PBEsol+DMFT run on ScNbAl4 (F-43m, cubic) finished: largest lasting moment of a d shell in the paramagnet = 0.084 μB, largest instantaneous moment of a d shell = 1.753 μB, mass enhancement of the quasiparticles = 1.081
r2SCAN run on ScTaN2O (Pmc21, orthorhombic), on the lattice of YTaN2O (remark: without LO-TO splitting) finished: top optical phonon = 942 cm-1
PET-OMat-S (machine-learned potential) run on W2RuPt3Ni2 (Fmmm, orthorhombic) finished: shear modulus (Hill average) = 100.5 GPa, Young's modulus (Hill average) = 267.7 GPa, highest zone-centre vibration of the computed cell = 199.0 cm⁻¹, Poisson's ratio (Hill average) = 0.331, longitudinal speed of sound in a polycrystal = 4.836 km/s, transverse speed of sound in a polycrystal = 2.429 km/s
r2SCAN run on Na2Ga2Se3Te (C2) (remark: without LO-TO splitting) finished: top optical phonon = 249 cm-1
MACE-MPA-0 (machine-learned potential) run on IrIn2 (C2/m, monoclinic), +1.5% biaxial strain in the (001) plane finished: energy relative to the unstrained cell = 3.022 meV/atom, mean in-plane stress, positive in tension = 1.515 GPa
PBEsol run on RuAl (R-3m, rhombohedral) finished: elastic constant C33 = 404.9 GPa, elastic constant C44 = 104.5 GPa, Poisson's ratio (Hill average) = 0.278, longitudinal speed of sound in a polycrystal = 6.816 km/s, transverse speed of sound in a polycrystal = 3.779 km/s, elastic Debye temperature = 530.5 K; vs expt.: RuAl (Pm-3m): Poisson's ratio = 0.28 (polycrystal, experimental column of Table 8)
EAM (force field) run on L11 PtPd (R-3m, rhombohedral) finished: lowest optical phonon at the zone centre (negative if imaginary) = 82.78 cm⁻¹
LDA run on Sr2SnPbBr8 (C2/m) finished: hole mass (harmonic mean over directions) = 0.751 m_e, shear modulus (Hill average) = 10.31 GPa, Young's modulus (Hill average) = 27.68 GPa, highest zone-centre vibration of the computed cell = 175.2 cm⁻¹, energy of mixing from SrSnBr4 and SrPbBr4 in the P2/m structure = 0.055 meV/atom, Poisson's ratio (Hill average) = 0.342
r2SCAN run on NbRu3Si4 (R3) finished: lowest optical phonon at the zone centre (negative if imaginary) = 148.9 cm⁻¹
r2SCAN run on YAlSi2 (P-3m1, trigonal) finished: volume = 19.6 Å³/atom
PBEsol run on Rb2TlInO4 (P2/m, monoclinic), +1% biaxial strain in the (010) plane finished: energy relative to the unstrained cell = 1.479 meV/atom, mean in-plane stress, positive in tension = 1.464 GPa
r2SCAN run on Pb2Ge3 (C2/m) finished: energy of formation = 0.18 eV/atom
HSE06 run on LiGeF3 (R3m, rhombohedral) finished: calculated smallest direct gap = 6.242 eV
DD-RSH-CAM run on Y2Ge2O7 (C2/m, monoclinic), +2% biaxial strain in the (001) plane, other dimensions held finished: calculated smallest direct gap = 7.703 eV
PBEsol+DMFT run on HfMoC2 (R3m) finished: largest lasting moment of a d shell in the paramagnet = 0.021 μB, largest instantaneous moment of a d shell = 1.712 μB, mass enhancement of the quasiparticles = 1.032
PBEsol+SOC run on LiMn3S4F2 (P-3m1) finished: net moment = 1.19 μB/atom
SCAN+rVV10 run on BaLaSn2Ge2 (P-3m1, trigonal) finished: calculated band gap = 0.00 eV
r2SCAN run on V6AlGe (Amm2, orthorhombic) finished: density of states within about 0.2 eV of the Fermi level = 0.698 states/eV per atom
rev-vdW-DF2 run on hexagonal OsB2 (remark: doubtful: it includes the strain energy of another functional's geometry) finished: energy of formation = -0.19 eV/atom
MACE-MPA-0 (machine-learned potential) run on La2PdCu (P4/mmm, tetragonal) finished: volume = 24.8 Å³/atom
r2SCAN run on HfTiNi3W (R3m) finished: density of states within about 0.4 eV of the Fermi level = 1.108 states/eV per atom, highest zone-centre vibration of the computed cell = 334.8 cm⁻¹, energy of mixing from HfTiNi4 and HfTiW4 in the F-43m structure = 122.1 meV/atom
PET-OMAD-S (machine-learned potential) run on Ta5Pb (Cmmm, orthorhombic) finished: bulk modulus = 176 GPa
MACE-MPA-0 (machine-learned potential) run on Au2HgGeTe4 (I-42m) finished: lowest optical phonon at the zone centre (negative if imaginary) = 18.89 cm⁻¹
PET-OMAD-S (machine-learned potential) run on TiSiC2 (P3m1, trigonal) finished: elastic constant C44 = 65.66 GPa, Poisson's ratio (Hill average) = 0.308, longitudinal speed of sound in a polycrystal = 8.948 km/s, transverse speed of sound in a polycrystal = 4.717 km/s, elastic Debye temperature = 693.8 K